Computed values

formula & symmetry & system & method & result & expt. \\
\hline
LiSrBO3 & P21/c & - & optB86b-vdW & formation energy -2.81 eV/atom & - \\
potassium triborate (KB3O5) & P21/c, #14 & - & BEEF-vdW & formation energy -2.41 eV/atom & K2B6O10 (phase not stated): formation enthalpy = -1107.4 kcal/mol (polycrystal, 298 K, solution calorimetry) \\
strontium copper oxychloride (Sr2CuO2Cl2) & I4/mmm, #139 & - & DFT-HSE06 & static dielectric constant 10.0 & static permittivity = 8.3 (quoted experimental value) \\
fluorite-type lutetium dihydride & Fm-3m, #225 & - & BLYP & lattice constant a 5.069 Å & a = 5.034 Å (fluorite, 298 K) \\
Ba2In2Se5 & Pbca, #61 & - & DFT-HSE06 & theoretical least direct gap 2.37 eV & - \\
chromia (Cr2O3) & R-3c, #167 & - & BEEF-vdW & spin moment of Cr 2.33 μB & ordered moment = 2.8 μB (corundum, for Cr, neutron diffraction) \\
ferroelectric tin thiohypodiphosphate & - & - & DFT-PBEsol & volume 22.2 Å³/atom & volume = 22.86 Å³/atom (diffraction) \\
zinc molybdate (ZnMoO4) & P-1, #2 & - & r2SCAN0 & static dielectric constant 8.2 & static permittivity = 8.67 (ceramic, microwave frequency) \\
alpha-ferric oxide & - & - & vdW-DF3-opt2 & spin moment of Fe 3.21 μB & ordered moment = 4.22 μB (powder, for Fe, neutron diffraction) \\
body-centered cubic potassium & - & - & DFT-PBE & elastic constant C33 4.1 GPa; elastic constant C44 2.7 GPa; elastic constant C66 2.7 GPa & C44 = 1.88 GPa (single crystal) \\
perovskite potassium zinc fluoride & - & - & DFT-PBE & formation energy -2.54 eV/atom & - \\
spinel CuRh2S4 & Fd-3m, #227 & - & AM05 & magnetic moment 0.00 μB/atom & - \\
LiCa3OsO6 & R-3c, #167 & - & HSE06+D3 & formation energy -2.45 eV/atom & - \\
tetragonal tungsten disilicide & - & - & vdW-DF3-opt2 & formation energy -0.32 eV/atom & formation enthalpy = -22 kcal/mol (C11 tetragonal) \\
ThCr2Si2-type BaPd2As2 & I4/mmm & - & r2SCANh & lattice constant a 4.497 Å; lattice constant c 10.381 Å & a = 4.486, c = 10.315 Å (high-temperature form, ThCr2Si2 type) \\
bismuthinite (bismuth sulfide) & Pnma, #62 & based on the r²SCAN-rVV10 crystal structure & CAM-B3LYP & theoretical band gap 4.35 eV & band gap = 1.3 eV (298 K) \\